Crystal & Symmetry & Functional & Enthalpy of formation [eV per atom] & experiment \\
\hline
half-Heusler ZrRhSb & - & r²SCAN & -1.14 & - \\
K2ZrMoO6 & Fm-3m & r²SCAN & -2.64 & - \\
MgGa$_2$I$_4$ & No. 12 & r2SCAN+rVV10 & -0.67 & - \\
CaF2-type platinum dialuminide & - & r²SCAN & -0.97 & formation enthalpy -252 kJ/mol (quoted from the de Boer and Pretorius compilations) \\
W$_{18}$BeAl$_2$Si$_3$ & No. 47 & r²SCAN & -0.05 & - \\
HfSe2 & R-3m & optB86b-vdW & -1.33 & - \\
RbSn2F3 & P-3m1 & r2SCAN+rVV10 & -2.01 & - \\
Mg$_5$ScAl$_7$Si$_5$N$_{18}$ & No. 1 & r²SCAN & -1.49 & - \\
K$_2$ScReO$_6$ & No. 225 & r²SCAN & -2.45 & - \\
Bi2HgS4 & Fd-3m & r2SCAN+D4 & -0.34 & - \\
Ti$_3$O$_4$F$_2$ & No. 123 & r2SCAN+rVV10 & -3.40 & - \\
Ra$_2$ZnSi & No. 194 & PBEsol & -0.21 & - \\
ZrRhBi & F-43m & r²SCAN & -0.84 & - \\
GaSiS & R-3m & r2SCAN+D4 & -0.49 & - \\
Hf$_3$GeO$_8$ & No. 121 & PBEsol & -3.10 & - \\
Sb2S3 & P21/m & r2SCAN+rVV10 & -0.31 & Sb2S3 (amorphous): formation enthalpy -147.3 kJ/mol (298 K, orange) \\
LiCePd6 & Fm-3m & r²SCAN & -0.56 & - \\
ZnNbF6 & Fm-3m & r²SCAN & -2.98 & - \\
La$_3$B$_2$N$_3$ & No. 10 & r²SCAN & -1.29 & - \\
B2 ScRh & No. 221 & r²SCAN & -1.08 & formation enthalpy -189 kJ/mol \\
YbNiIn$_4$ & No. 63 & r²SCAN & -0.40 & - \\
SrCu$_2$Al & No. 166 & r²SCAN & -0.26 & - \\
BaY$_2$PdO$_5$ & No. 127 & r²SCAN & -2.96 & - \\
CsCl-type ZrCu & - & r²SCAN & -0.12 & - \\
Pt2AgB & P-6m2 & r²SCAN & -0.16 & - \\
barium zincate & No. 62 & r²SCAN & -2.21 & - \\
Te$_4$IBr & No. 12 & rev-vdW-DF2 & -0.10 & - \\
Nb$_3$Mo$_3$SnSi & No. 146 & r2SCAN+rVV10 & -0.29 & - \\
TlCuSe & No. 62 & HSE06 & -0.36 & TlCuSe (P4/nmm): formation enthalpy -80.5 kJ/mol (298 K, EMF) \\
K$_3$Nb$_2$Cl$_{15}$ & No. 5 & r2SCAN+rVV10 & -1.67 & - \\
Mg$_7$TaO$_5$N$_3$ & No. 99 & r2SCAN+rVV10 & -2.38 & - \\
MgAuIn & No. 216 & r²SCAN & -0.46 & - \\